DFT results

Crystal & Symmetry & Case & experiment & Method & Remark & Result \\
\hline
lithium scandium germanide LiScGe & F$\bar{4}$3m, No. 216 & temperature: 300 & - & Boltzmann equation in PET-MAD, on a structure that the potential relaxed and DFT didn't & - & orientationally averaged κ$_{ph}$ at room temperature from the BTE with MLIP force constants 17.99 W/(m·K); lattice thermal conductivity (LTC) along the highest-LTC direction, MLFF-based BTE, 300 K 17.99 W/(m·K); LTC in the most thermally resistive direction at room temperature from the phonon Boltzmann equation with MLIP force constants 17.99 W/(m·K); κ$_{L}$,max/κ$_{L}$,min at room temperature (MLIP, BTE) 1.00; average lattice thermal conductivity without isotope scattering at room temperature from the Boltzmann transport equation with a machine-learned interatomic potential 18.63 W/(m·K); mode-averaged relative phonon linewidth ⟨Γ/ω⟩ (MLFF + BTE, 300 K) 0.74 % \\
KLaTaVO$_{6}$ & Pc, No. 7 & temperature: 300 & - & Boltzmann equation in PET-OMat, on a structure that the potential relaxed and DFT didn't & - & orientationally averaged κ$_{ph}$ at room temperature from the BTE with MLIP force constants 2.14 W/(m·K); lattice thermal conductivity (LTC) along the highest-LTC direction, MLFF-based BTE, 300 K 2.20 W/(m·K); LTC in the most thermally resistive direction at room temperature from the phonon Boltzmann equation with MLIP force constants 2.01 W/(m·K); κ$_{L}$,max/κ$_{L}$,min at room temperature (MLIP, BTE) 1.09; average lattice thermal conductivity without isotope scattering at room temperature from the Boltzmann transport equation with a machine-learned interatomic potential 2.14 W/(m·K); mode-averaged relative phonon linewidth ⟨Γ/ω⟩ (MLFF + BTE, 300 K) 3.69 % \\
lutetium molybdenum oxide Lu$_{2}$MoO$_{6}$ & P2/c, No. 13 & temperature: 300 & - & Boltzmann equation in PET-MAD, on a structure that the potential relaxed and DFT didn't & - & orientationally averaged κ$_{ph}$ at room temperature from the BTE with MLIP force constants 3.39 W/(m·K); lattice thermal conductivity (LTC) along the highest-LTC direction, MLFF-based BTE, 300 K 3.63 W/(m·K); LTC in the most thermally resistive direction at room temperature from the phonon Boltzmann equation with MLIP force constants 3.02 W/(m·K); κ$_{L}$,max/κ$_{L}$,min at room temperature (MLIP, BTE) 1.20; average lattice thermal conductivity without isotope scattering at room temperature from the Boltzmann transport equation with a machine-learned interatomic potential 3.40 W/(m·K); mode-averaged relative phonon linewidth ⟨Γ/ω⟩ (MLFF + BTE, 300 K) 2.36 % \\
Ba2Si5N8 & Pmn21 & temperature: 300 & - & Boltzmann equation in PET-MAD, on a structure that the potential relaxed and DFT didn't & - & orientationally averaged κ$_{ph}$ at room temperature from the BTE with MLIP force constants 8.90 W/(m·K); average lattice thermal conductivity without isotope scattering at room temperature from the Boltzmann transport equation with a machine-learned interatomic potential 9.01 W/(m·K); mode-averaged relative phonon linewidth ⟨Γ/ω⟩ (MLFF + BTE, 300 K) 0.74 %; coherence fraction κ$_{C}$/κ$_{L}$ at room temperature (MLIP, BTE) 5.07 %; MLIP-BTE ratio of four-phonon to total scattering for heat-conducting modes at room temperature 3.5 %; mean free path above which phonons carry half of the heat at room temperature (Boltzmann transport, machine-learned potential) 73.9 nm \\
CaBeBCN & P4/mbm, No. 127 & temperature: 300 & - & Boltzmann equation in PET-MAD, on a structure that the potential relaxed and DFT didn't & - & orientationally averaged κ$_{ph}$ at room temperature from the BTE with MLIP force constants 17.13 W/(m·K); lattice thermal conductivity (LTC) along the highest-LTC direction, MLFF-based BTE, 300 K 22.90 W/(m·K); LTC in the most thermally resistive direction at room temperature from the phonon Boltzmann equation with MLIP force constants 5.59 W/(m·K); κ$_{L}$,max/κ$_{L}$,min at room temperature (MLIP, BTE) 4.10; average lattice thermal conductivity without isotope scattering at room temperature from the Boltzmann transport equation with a machine-learned interatomic potential 18.37 W/(m·K); coherence fraction κ$_{C}$/κ$_{L}$ at room temperature (MLIP, BTE) 2.69 % \\
sodium cuprate(III) & Cmcm, No. 63 & temperature: 300 & - & Boltzmann equation in PET-MAD, on a structure that the potential relaxed and DFT didn't & - & orientationally averaged κ$_{ph}$ at room temperature from the BTE with MLIP force constants 12.51 W/(m·K); lattice thermal conductivity (LTC) along the highest-LTC direction, MLFF-based BTE, 300 K 29.69 W/(m·K); LTC in the most thermally resistive direction at room temperature from the phonon Boltzmann equation with MLIP force constants 3.50 W/(m·K); κ$_{L}$,max/κ$_{L}$,min at room temperature (MLIP, BTE) 8.49; average lattice thermal conductivity without isotope scattering at room temperature from the Boltzmann transport equation with a machine-learned interatomic potential 12.60 W/(m·K); mode-averaged relative phonon linewidth ⟨Γ/ω⟩ (MLFF + BTE, 300 K) 2.38 % \\
cobalt manganese oxide CoMn$_{4}$O$_{5}$ & Ima2, No. 46 & temperature: 300 & - & Boltzmann equation in PET-OMat, on a structure that the potential relaxed and DFT didn't & - & orientationally averaged κ$_{ph}$ at room temperature from the BTE with MLIP force constants 6.25 W/(m·K); lattice thermal conductivity (LTC) along the highest-LTC direction, MLFF-based BTE, 300 K 8.31 W/(m·K); LTC in the most thermally resistive direction at room temperature from the phonon Boltzmann equation with MLIP force constants 4.55 W/(m·K); κ$_{L}$,max/κ$_{L}$,min at room temperature (MLIP, BTE) 1.83; average lattice thermal conductivity without isotope scattering at room temperature from the Boltzmann transport equation with a machine-learned interatomic potential 6.25 W/(m·K); mode-averaged relative phonon linewidth ⟨Γ/ω⟩ (MLFF + BTE, 300 K) 1.86 % \\
indium oxide In$_{14}$O$_{15}$ & Cm, No. 8 & temperature: 300 & - & Boltzmann equation in PET-MAD, on a structure that the potential relaxed and DFT didn't & - & orientationally averaged κ$_{ph}$ at room temperature from the BTE with MLIP force constants 3.09 W/(m·K); lattice thermal conductivity (LTC) along the highest-LTC direction, MLFF-based BTE, 300 K 4.29 W/(m·K); LTC in the most thermally resistive direction at room temperature from the phonon Boltzmann equation with MLIP force constants 1.37 W/(m·K); κ$_{L}$,max/κ$_{L}$,min at room temperature (MLIP, BTE) 3.14; average lattice thermal conductivity without isotope scattering at room temperature from the Boltzmann transport equation with a machine-learned interatomic potential 3.09 W/(m·K); mode-averaged relative phonon linewidth ⟨Γ/ω⟩ (MLFF + BTE, 300 K) 5.69 % \\
copper tantalum oxide Cu$_{3}$Ta$_{2}$O$_{8}$ & P$\bar{1}$, No. 2 & temperature: 300 & - & Boltzmann equation in PET-OMat, on a structure that the potential relaxed and DFT didn't & without scattering by spins & orientationally averaged κ$_{ph}$ at room temperature from the BTE with MLIP force constants 5.07 W/(m·K); lattice thermal conductivity (LTC) along the highest-LTC direction, MLFF-based BTE, 300 K 6.70 W/(m·K); LTC in the most thermally resistive direction at room temperature from the phonon Boltzmann equation with MLIP force constants 2.58 W/(m·K); κ$_{L}$,max/κ$_{L}$,min at room temperature (MLIP, BTE) 2.60; average lattice thermal conductivity without isotope scattering at room temperature from the Boltzmann transport equation with a machine-learned interatomic potential 5.08 W/(m·K); MLIP lattice thermal conductivity in the a direction at room temperature from the phonon BTE 6.00 W/(m·K) \\
cadmium tin diphosphide & I$\bar{4}$2d, No. 122 & temperature: 300 & thermal conductivity 14 W/(m K) (chalcopyrite, 300 K) & Boltzmann equation in PET-MAD, on a structure that the potential relaxed and DFT didn't & - & orientationally averaged κ$_{ph}$ at room temperature from the BTE with MLIP force constants 17.47 W/(m·K); lattice thermal conductivity (LTC) along the highest-LTC direction, MLFF-based BTE, 300 K 17.77 W/(m·K); LTC in the most thermally resistive direction at room temperature from the phonon Boltzmann equation with MLIP force constants 17.33 W/(m·K); κ$_{L}$,max/κ$_{L}$,min at room temperature (MLIP, BTE) 1.03; average lattice thermal conductivity without isotope scattering at room temperature from the Boltzmann transport equation with a machine-learned interatomic potential 18.38 W/(m·K); mode-averaged relative phonon linewidth ⟨Γ/ω⟩ (MLFF + BTE, 300 K) 0.53 % \\
potassium dysprosium fluoride KDyF$_{4}$ & Pnma, No. 62 & temperature: 300 & - & Boltzmann equation in PET-OMat, on a structure that the potential relaxed and DFT didn't & - & orientationally averaged κ$_{ph}$ at room temperature from the BTE with MLIP force constants 2.12 W/(m·K); lattice thermal conductivity (LTC) along the highest-LTC direction, MLFF-based BTE, 300 K 2.98 W/(m·K); LTC in the most thermally resistive direction at room temperature from the phonon Boltzmann equation with MLIP force constants 1.37 W/(m·K); κ$_{L}$,max/κ$_{L}$,min at room temperature (MLIP, BTE) 2.17; average lattice thermal conductivity without isotope scattering at room temperature from the Boltzmann transport equation with a machine-learned interatomic potential 2.12 W/(m·K); mode-averaged relative phonon linewidth ⟨Γ/ω⟩ (MLFF + BTE, 300 K) 4.50 % \\
TlCdAsSe$_{3}$ & Pmn2$_{1}$, No. 31 & temperature: 300 & - & Boltzmann equation in PET-MAD, on a structure that the potential relaxed and DFT didn't & - & orientationally averaged κ$_{ph}$ at room temperature from the BTE with MLIP force constants 0.27 W/(m·K); lattice thermal conductivity (LTC) along the highest-LTC direction, MLFF-based BTE, 300 K 0.29 W/(m·K); LTC in the most thermally resistive direction at room temperature from the phonon Boltzmann equation with MLIP force constants 0.22 W/(m·K); κ$_{L}$,max/κ$_{L}$,min at room temperature (MLIP, BTE) 1.33; average lattice thermal conductivity without isotope scattering at room temperature from the Boltzmann transport equation with a machine-learned interatomic potential 0.27 W/(m·K); mode-averaged relative phonon linewidth ⟨Γ/ω⟩ (MLFF + BTE, 300 K) 7.85 % \\
lithium metagallate & R$\bar{3}$m, No. 166 & temperature: 300 & LiGaO2 (Pna21): thermal conductivity 17 W/(m K) (single crystal, 295 K, 3-omega) & Boltzmann equation in PET-MAD, on a structure that the potential relaxed and DFT didn't & - & orientationally averaged κ$_{ph}$ at room temperature from the BTE with MLIP force constants 9.91 W/(m·K); lattice thermal conductivity (LTC) along the highest-LTC direction, MLFF-based BTE, 300 K 12.03 W/(m·K); LTC in the most thermally resistive direction at room temperature from the phonon Boltzmann equation with MLIP force constants 5.65 W/(m·K); κ$_{L}$,max/κ$_{L}$,min at room temperature (MLIP, BTE) 2.13; average lattice thermal conductivity without isotope scattering at room temperature from the Boltzmann transport equation with a machine-learned interatomic potential 10.02 W/(m·K); mode-averaged relative phonon linewidth ⟨Γ/ω⟩ (MLFF + BTE, 300 K) 3.80 % \\
PbLaY$_{3}$Si$_{3}$O$_{13}$ & P6$_{3}$, No. 173 & temperature: 300 & - & Boltzmann equation in PET-MAD, on a structure that the potential relaxed and DFT didn't & - & orientationally averaged κ$_{ph}$ at room temperature from the BTE with MLIP force constants 1.76 W/(m·K); lattice thermal conductivity (LTC) along the highest-LTC direction, MLFF-based BTE, 300 K 2.44 W/(m·K); LTC in the most thermally resistive direction at room temperature from the phonon Boltzmann equation with MLIP force constants 1.42 W/(m·K); κ$_{L}$,max/κ$_{L}$,min at room temperature (MLIP, BTE) 1.73; average lattice thermal conductivity without isotope scattering at room temperature from the Boltzmann transport equation with a machine-learned interatomic potential 1.76 W/(m·K); mode-averaged relative phonon linewidth ⟨Γ/ω⟩ (MLFF + BTE, 300 K) 2.49 % \\
Be$_{2}$GeO$_{4}$ & R$\bar{3}$, No. 148 & temperature: 300 & - & Boltzmann equation in PET-MAD, on a structure that the potential relaxed and DFT didn't & - & orientationally averaged κ$_{ph}$ at room temperature from the BTE with MLIP force constants 30.58 W/(m·K); lattice thermal conductivity (LTC) along the highest-LTC direction, MLFF-based BTE, 300 K 39.70 W/(m·K); LTC in the most thermally resistive direction at room temperature from the phonon Boltzmann equation with MLIP force constants 26.02 W/(m·K); κ$_{L}$,max/κ$_{L}$,min at room temperature (MLIP, BTE) 1.53; average lattice thermal conductivity without isotope scattering at room temperature from the Boltzmann transport equation with a machine-learned interatomic potential 32.14 W/(m·K); mode-averaged relative phonon linewidth ⟨Γ/ω⟩ (MLFF + BTE, 300 K) 0.40 % \\
copper titanium selenide Cu$_{4}$TiSe$_{4}$ & R3m, No. 160 & temperature: 300 & - & Boltzmann equation in PET-MAD, on a structure that the potential relaxed and DFT didn't & - & orientationally averaged κ$_{ph}$ at room temperature from the BTE with MLIP force constants 1.49 W/(m·K); lattice thermal conductivity (LTC) along the highest-LTC direction, MLFF-based BTE, 300 K 1.66 W/(m·K); LTC in the most thermally resistive direction at room temperature from the phonon Boltzmann equation with MLIP force constants 1.17 W/(m·K); κ$_{L}$,max/κ$_{L}$,min at room temperature (MLIP, BTE) 1.42; average lattice thermal conductivity without isotope scattering at room temperature from the Boltzmann transport equation with a machine-learned interatomic potential 1.51 W/(m·K); mode-averaged relative phonon linewidth ⟨Γ/ω⟩ (MLFF + BTE, 300 K) 4.84 % \\
AgBaCuSiTe$_{4}$ & I$\bar{4}$, No. 82 & temperature: 300 & - & Boltzmann equation in PET-MAD, on a structure that the potential relaxed and DFT didn't & - & orientationally averaged κ$_{ph}$ at room temperature from the BTE with MLIP force constants 0.56 W/(m·K); lattice thermal conductivity (LTC) along the highest-LTC direction, MLFF-based BTE, 300 K 0.66 W/(m·K); LTC in the most thermally resistive direction at room temperature from the phonon Boltzmann equation with MLIP force constants 0.36 W/(m·K); κ$_{L}$,max/κ$_{L}$,min at room temperature (MLIP, BTE) 1.81; average lattice thermal conductivity without isotope scattering at room temperature from the Boltzmann transport equation with a machine-learned interatomic potential 0.58 W/(m·K); mode-averaged relative phonon linewidth ⟨Γ/ω⟩ (MLFF + BTE, 300 K) 7.99 % \\